AlRuTaTi (P4mm), same cell size and shape as TiTaRuCo
functional: GGA-PBE
computed band gap E_g: 0.00 eV

WHfLi2O6 (R3)
functional: GGA-PBEsol
computed band gap E_g: 3.00 eV

WMoSe4 (P-6m2), +1.2% biaxial strain in the (0001) plane
functional: GLLB-SC
computed band gap E_g: 1.21 eV
experiment: Mo0.5W0.5Se2 (monolayer, P63/mmc): optical gap 1.65 eV (monolayer, 12 K, photoluminescence)

CrNbSi (P-62m)
functional: r2SCAN meta-GGA
computed band gap E_g: 0.00 eV

hexagonal cadmium monosulfide
functional: GGA-PBE
computed band gap E_g: 1.09 eV
experiment: band gap 2.4 eV (bulk)

SrPSe3 (P21/c), biaxially strained by +1.5% in the (001) plane, cell otherwise fixed
functional: HSE06@PBE
computed band gap E_g: 3.05 eV

Zr2HfN3 (P-3m1), -0.5% axial strain in the [11-20] direction
functional: r2SCAN meta-GGA
computed band gap E_g: 0.00 eV

cubic tricesium antimonide, -3% axial strain in the [110] direction
functional: HSE06@PBE
computed band gap E_g: 1.15 eV
experiment: unstrained Cs3Sb (DO3, Fm-3m): band gap 1.6 eV

ordered Cd0.25Zn0.75S0.5Te0.5 (Cmm2)
functional: r2SCAN meta-GGA
computed band gap E_g: 1.16 eV

Mg3SSe2 (Imm2)
functional: HSE06@PBE
computed band gap E_g: 3.54 eV

ordered Ge0.5Si2.5N4 (R-3m), at a pressure of 3 GPa
functional: AM05
computed band gap E_g: 2.41 eV

ordered In0.5Al0.5N (P3m1), +1% axial strain in the [0001] direction
functional: WC
computed band gap E_g: 0.79 eV
experiment: In0.5Al0.5N (alloy, wurtzite, P63mc): optical gap 2.56 eV (film, sputtered on sapphire, degenerate n-type 10^20-10^21 cm-3, Burstein-Moss shifted)

PIN (Pb2InNbO6) (Amm2)
functional: HSE06@PBE
computed band gap E_g: 4.02 eV

HgCs2S (Fm-3m)
functional: GW (G0W0 from LDA)
computed band gap E_g: 2.85 eV

beryllium telluride (BeTe) (F-43m)
functional: GGA-PBE
computed band gap E_g: 2.03 eV
experiment: band gap 2.8 eV

Y3GeN3O2 (Fmm2), biaxially strained by +1.5% in the (001) plane, cell otherwise fixed
functional: DFT-LDA
computed band gap E_g: 2.18 eV

AlGaAs2 (P4/mmm)
functional: HSE03+SOC
computed band gap E_g: 0.00 eV

TiSnBa2O6 (P4/mmm), (110) biaxial strain, ε = +1%
functional: r2SCAN meta-GGA
computed band gap E_g: 2.22 eV

ordered HfGe0.5Si0.5O4 (I-4m2), same cell size and shape as Hf2SnSiO8
functional: r2SCAN meta-GGA
computed band gap E_g: 4.91 eV

Mg2CaSb2 (P-3m1), +0.5% axial strain in the [11-20] direction
functional: DFT-LDA
computed band gap E_g: 0.71 eV

Ni3PtGeSi3 (Pm), +1.2% axial strain in the [010] direction
functional: GGA-PBE
computed band gap E_g: 0.00 eV

WSSe (P-3m1)
functional: PBE0@PBE
computed band gap E_g: 1.82 eV
experiment: WSSe (P3m1): optical gap 1.89 eV (film, 1 layer, 4 K, reflectance contrast and photoluminescence)

ordered Cd0.5Zn0.5SnO3 (R3), under +1.12% shear between [1-100] and [0001]
functional: GGA-PBEsol
computed band gap E_g: 1.27 eV

rutile-type zirconium(IV) oxide
functional: GGA-PBE
computed band gap E_g: 3.65 eV
experiment: ZrO2 (P21/c): band gap 5.5 eV